1. CoPdAu2Ni3 (space group Imm2): HSE06 (remark: doubtful: the cells may be in different spin or electronic states, so their differences needn't come from the stated change) density of states N(E) averaged over approximately EF ± 0.4 eV 0.319 states/eV per atom, spin polarisation near the Fermi level -29.62 %
2. 3C-aluminium nitride, cobalt dopant on an aluminum site (CoAl), 6.25% Co: PBEsol+DMFT largest long-lived d-shell local moment in the paramagnetic state 3.585 Bohr magnetons, largest equal-time local magnetic moment of any d shell 3.638 Bohr magnetons
3. Ba3W2O9 (space group R-3c), Zn substituting for W, 1 in 4: AK13 net spin magnetisation per cell 4 Bohr magnetons, maximum spin magnetic moment on a single atom 0.690 Bohr magnetons
4. orthorhombic Sr3Sn5 (space group Cmcm, orthorhombic): PBEsol bulk modulus K 36 GPa
5. trigonal Sr6IrPt (space group P-31c, trigonal), neutral antisite platinum on the iridium sublattice (PtIr), 32-atom cell, from the pure elements: SCAN+rVV10 (remark: doubtful: it includes the strain energy of another functional's geometry) E_form -1.8 eV
6. Y6AuAg5 (space group P2/m), Ca substituting for Y (14-fold site), 1 in 12: r2SCAN-L density of states N(E) averaged over approximately EF ± 0.4 eV 0.729 states/eV per atom
7. Zn2In3AlO8 (space group R-3m): HSE06 calculated largest energy gap near the Fermi level 3.348 eV, calculated HOMO-LUMO energy gap ΔEHL 3.348 eV
8. triclinic Ga8PGeAs5Sb (space group P1, triclinic), close pair: PET-OMAD-S (machine-learned potential) defect pairing energy (negative when pairing is favourable) 0.150 eV
9. tetragonal Pb5SSe2Te2 (space group I4mm, tetragonal), (110) facet, 8.8 Å film: PBEsol calculated bandgap 0.7 eV
10. rhombohedral ZrNbFeCo3 (space group R3m, rhombohedral): r2SCAN (remark: doubtful: it includes the strain energy of another functional's geometry) enthalpy of mixing ΔH_mix from the F-43m end members ZrNbCo4 and ZrNbFe4 -8.199 meV/atom
11. monoclinic Zr2N2O (space group C2/m, monoclinic), (100) facet, 9.5 Å film: HSE06 calculated bandgap 2.6 eV
12. tetragonal NbWMo2 (space group P4/mmm, tetragonal), neutral hydrogen at an interstitial site (H(i)), 32-atom cell, from the pure elements: r2SCAN+SOC (remark: doubtful: it includes the strain energy of another functional's geometry) E_form 0.3 eV
13. monoclinic Ge8SSe7 (space group Cm, monoclinic), neutral copper at an interstitial site (Cu(i)), 32-atom cell: HSE06 calculated largest energy gap near the Fermi level 0.955 eV, calculated HOMO-LUMO energy gap ΔEHL 0.000 eV
14. monoclinic Y3Ag3Ga8 (space group C2/m, monoclinic), lanthanum dopant on an yttrium site (LaY) (17-fold site), 1 in 6: PBEsol substitution energy 0.1 eV
15. Hf2Co2In, film, in (100) orientation,, about 7 Å thick (on the ordered crystal's own axes): PBEsol density of states N(E) averaged over approximately EF ± 0.2 eV 0.799 states/eV per atom
16. hexagonal Ta2Mn3Au (space group P6_3/mmc, hexagonal): HSEsol density of states N(E) averaged over approximately EF ± 0.4 eV 0.528 states/eV per atom
17. monoclinic In3Ga3PSb5 (space group Cm, monoclinic), neutral hydrogen at an interstitial site (H(i)), 36-atom cell, from the pure elements: HSE06 (remark: doubtful: it includes the strain energy of another functional's geometry) E_form 1.6 eV
18. NbFeIr2 (space group P4/mmm): PBEsol+DMFT largest long-lived d-shell local moment in the paramagnetic state 1.257 Bohr magnetons, largest equal-time local magnetic moment of any d shell 2.132 Bohr magnetons
19. hexagonal zinc metatitanate: DD-RSH-CAM calculated largest energy gap near the Fermi level 6.083 eV, calculated HOMO-LUMO energy gap ΔEHL 6.083 eV [measured: band gap = 3.1 eV]
20. Cu2HgO4 (space group I41/a), Zn substituting for Hg, 1 in 4: r2SCAN lattice parameter along the a axis 5.662 Å, c 9.349 Å, mean distance between the dopant and its 8 nearest neighbours 2.311 Å, atomic volume change ΔΩ/Ω0 -3.463 %
21. tetragonal Fe2CoNi9 (space group P4/mmm, tetragonal): PBEsol density of states N(E) averaged over approximately EF ± 0.4 eV 1.066 states/eV per atom, spin polarisation near the Fermi level -67.33 %, maximum spin magnetic moment on a single atom 2.850 Bohr magnetons
22. monoclinic Pd2Te3 (space group C2/m, monoclinic): r2SCAN density of states N(E) averaged over approximately EF ± 0.4 eV 0.397 states/eV per atom
23. tetragonal Y2Pd3RhGe4 (space group P-4m2, tetragonal), neutral vacant palladium site (VPd) (4-fold site), 40-atom cell: optB88-vdW density of states N(E) averaged over approximately EF ± 0.4 eV 0.517 states/eV per atom
24. orthorhombic AlSiP3 (space group Pnma, orthorhombic): SOGGA V/N 17 Å^3/atom [measured: volume = 17.61 Å³/atom (diffraction)]
25. TaSn2 (space group I4/mcm), (101) surface, 10.8 Å film: HSE06 work function Φ 4.3 eV
26. Ga2Sn2Bi (space group I4/mmm), (101) surface, 7.5 Å film: TASK (remark: doubtful) density of states N(E) averaged over approximately EF ± 0.2 eV 0.347 states/eV per atom
27. monoclinic Hg2Mg3ZnSSe5 (space group Cm, monoclinic): PBEsol CBM effective mass 0.11 m_e
28. Pd2AuCu9 (space group P4/mmm), Pt substituting for Cu (site 2 of 4), 1 in 36: r2SCAN lattice parameter along the a axis 3.695 Å, c 11.15 Å, mean distance between the dopant and its 12 nearest neighbours 2.646 Å, atomic volume change ΔΩ/Ω0 0.746 %
29. rhombohedral Ag2Cu3 (space group R-3m, rhombohedral), (0001) facet, 10.7 Å film: r2SCAN+SOC work function Φ 4.4 eV
30. tetragonal InCr4CoSe8 (space group I-4m2, tetragonal), arsenic dopant on a selenium site (AsSe) (next to 3 Cr and 1 In), 1 in 16: r2SCAN density of states N(E) averaged over approximately EF ± 0.4 eV 0.235 states/eV per atom, spin polarisation near the Fermi level 90.13 %, net spin magnetisation per cell 18.93 Bohr magnetons, maximum spin magnetic moment on a single atom 3.120 Bohr magnetons
31. tetragonal RuIr6Ni (space group P4/mmm, tetragonal): vdW-DF-cx density of states N(E) averaged over approximately EF ± 0.4 eV 1.060 states/eV per atom
32. L10 CoPt, cadmium dopant on a cobalt site (CdCo), 1 in 16: HSE06 (remark: doubtful: the cells may be in different spin or electronic states, so their differences needn't come from the stated change) density of states N(E) averaged over approximately EF ± 0.4 eV 0.367 states/eV per atom, spin polarisation near the Fermi level -41.84 %, net spin magnetisation per cell 37.78 Bohr magnetons, maximum spin magnetic moment on a single atom 2.438 Bohr magnetons